* xenotime holmium orthophosphate: BEEF-vdW B0 135 GPa [experiment: bulk modulus 152 GPa (zircon, single crystal, 300 K, high-pressure single-crystal XRD)]
* yttrium hexaboride (YB6) [Pm-3m, #221]: HSE06+D3 B0 188 GPa [experiment: bulk modulus 165.9 GPa (cubic CaB6-type, 300 K, synchrotron X-ray diffraction in diamond anvil cell)]